compound & space group & case & lab value & functional & remark & atomic volume [Å^3/atom] \\
\hline
monoclinic Ba2GeSe2S2 & P21/m, #11 & - & - & GGA-PBEsol & - & 28.1 \\
Ru2Ni2Cu2AlGa & P4mm & - & - & r²SCAN & - & 12.2 \\
rhombohedral BaBi2Al2O7 & R32, #155 & -2% [0001] uniaxial strain & - & SevenNet-0 (machine-learned potential) & - & 18.2 \\
PdNiPtSi2 & Pmc21 & - & - & SevenNet-0 (machine-learned potential) & doubtful: it relaxed to a cell whose proportions differ from the given one's by over 8% & 13.5 \\
orthorhombic Sr4PdAu3 & Pmm2, #25 & +1.5% [001] uniaxial strain & - & GGA-PBEsol & - & 28.2 \\
tetragonal ordered GaP0.875Sb0.125 & I-42m, #121 & -1.6% biaxial strain parallel to (001) & - & GFN1-xTB (tight binding) & - & 22.8 \\
trigonal CsMoSeO6 & P312, #149 & - & - & r²SCAN & - & 17.0 \\
triclinic C6H16O4P2 & P-1, #2 & P = 2 GPa & C6H16O4P2 (P-1) at ambient pressure: volume 9.21 Å³/atom (294 K, diffraction) & HSE06+D3 & - & 7.9 \\
monoclinic ordered Ga0.25Al0.75As0.5P0.5 & Pm, #6 & -4.5% [010] uniaxial strain & - & GGA-PBEsol & - & 21.1 \\
ZrTiO4 & R-3m & - & - & MACE-MPA-0 (machine-learned potential) & - & 10.4 \\
Al4CO4 & Cmc21 & -1% biaxial strain in the (001) plane & unstrained Al4CO4 (Cmc21): volume 12.46 Å³/atom (diffraction) & PET-OMat-S (machine-learned potential) & - & 12.5 \\
BaAgPb6 & P4/mmm & - & - & r²SCAN & - & 33.6 \\
Sc4AuCu2Zn & R-3m & - & - & r2SCAN+SOC & - & 18.0 \\
In4TeSeS2 & P1 & Cm order with 60% unlike pairs & - & MACE-MPA-0+D3(BJ) (machine-learned potential) & - & 29.6 \\
rhombohedral MnTiCl6 & R-3, #148 & - & - & GGA-PBEsol & - & 21.7 \\
monoclinic TlAuCdS2 & P2/c, #13 & - & - & DFT-LDA & - & 23.5 \\